compound, symmetry, system, functional, remark, result, experiment
Ni₃AgCuIn, P6̄m2, P = 2.5 GPa, PBEsol, -, a-axis lattice constant 4.227 Å; c 5.061 Å; density ρ 9.802 g/cm^3; avg. NN distance rNN 2.470 Å; d_min(Cu–first shell) 2.441 Å; d_max from Cu to its first coordination shell 2.749 Å, -
ordered AlP₀.₅As₀.₅, R3m, +0.5% [0001] uniaxial strain, MS2, -, mean atomic volume 21.8 A^3/atom, -
alpha-trilithium nitride, -, -, r2SCAN, doubtful, electron effective mass m* 0.36 m₀, -
NaMnS₂O₈, P321, -, PBE+U, -, heat of formation -1.94 eV atom⁻¹, -
MnFeAs, P6̄2m, (0001) plane strained biaxially by +1%, PBEsol, -, mean atomic volume 12.5 A^3/atom, unstrained MnFeAs (P-62m): volume = 13.38 Å³/atom (diffraction)
Cu2NiSn, Cmcm, -, PBE, -, mean atomic volume 14.0 A^3/atom, Cu2NiSn (Fm-3m): volume = 13.26 Å³/atom (diffraction)
Sr₂ZrPbO₆, P4/mmm, -, MACE-MPA-0 (machine-learned potential), -, lowest Γ-point phonon frequency excluding acoustic modes (imaginary reported as negative) -178.7 cm⁻¹, -
WMoTe4, P-6m2, +0.5% biaxial strain in the (0001) plane, optB88-vdW, without LO-TO splitting, highest-frequency Γ mode without LO–TO splitting 270 cm⁻¹, -
CsLaZr₂O₆, Amm2, -, BLYP, -, theoretical electronic band gap 3.16 eV, -
Ni₃Sn₂Sb₂, C2/m, (100) plane strained biaxially by +2%, PBEsol, -, a-axis lattice constant 11.94 Å; lattice constant b 4.099 Å; c 5.416 Å; density ρ 8.603 g/cm^3; avg. NN distance rNN 2.600 Å; d_min(Sb–first shell) 2.637 Å, -
Si2GeSn, P-4m2, +2% biaxial strain in the (001) plane, PET-MAD-S 1.6 (machine-learned potential), -, lowest Γ-point phonon frequency excluding acoustic modes (imaginary reported as negative) 90.75 cm⁻¹, -
Ti₂Nb₃N₅, R3̄m, -, PBE, -, a-axis lattice constant 3.062 Å; c 38.12 Å; density ρ 7.155 g/cm^3; avg. NN distance rNN 2.158 Å; d_min(N–first shell) 2.119 Å; d_max from N to its first coordination shell 2.216 Å, -
ordered InTe₀.₅Se₀.₅, R3m, "(0001) plane strained biaxially by -4.5%, remaining dimensions unchanged", PBE+D3(BJ), -, lowest Γ-point phonon frequency excluding acoustic modes (imaginary reported as negative) 36.09 cm⁻¹, -
Sr₃V₂ReO₉, C2, -, r2SCAN, -, magnetization M 0.00 Bohr magnetons per atom, -
SbSeI, Pnma, -, r2SCAN+rVV10, -, theoretical lowest direct band-gap energy E_dir 1.630 eV, -
praseodymium oxyselenide, P3̄m1, -, LDA, -, theoretical electronic band gap 0.00 eV, -
cubic perovskite SrTaO3, Pm-3m, -, MACE-MPA-0 (machine-learned potential), -, polycrystalline shear modulus in the Voigt-Reuss-Hill approximation 71.36 GPa; VRH Young's modulus 189.4 GPa; c11 348.5 GPa; c12 99.90 GPa; c44 48.35 GPa; νH 0.327, -
Ti₂Ni₂GeSi, P2₁/m, (010) plane strained biaxially by -0.5%, r2SCAN, -, d_max from Ni to its first coordination shell 2.964 Å; (010) out-of-plane strain 0.469 %, -
PtPdSi2, Pmc21, +3.6% biaxial strain in the (010) plane, r2SCAN, -, density of states N(E) averaged over approximately EF ± 0.2 eV 0.237 states/eV per atom; average in-plane stress (σxx + σyy)/2 (tensile > 0) 7.909 GPa, -
FeOCl, P2/c, -1% uniaxial strain along [100], rev-vdW-DF2, -, d_max from Cl to its first coordination shell 2.344 Å; average lateral strain 0.337 %, -
BaCaTi₂O₆, P4/mmm, -, PBE+U, -, theoretical electronic band gap 2.34 eV, -
InGaPAs, Pmm2, -, PBEsol, -, compression modulus 68 GPa, -
TeMoO6, -, "sheet, +1.5% biaxial strain in its plane", PBEsol, doubtful, d_min(Te–first shell) 1.764 Å, -
bismuth antimonide, P2/m, +4.5% [001]/[010] shear strain, LDA, -, theoretical electronic band gap 0.00 eV, -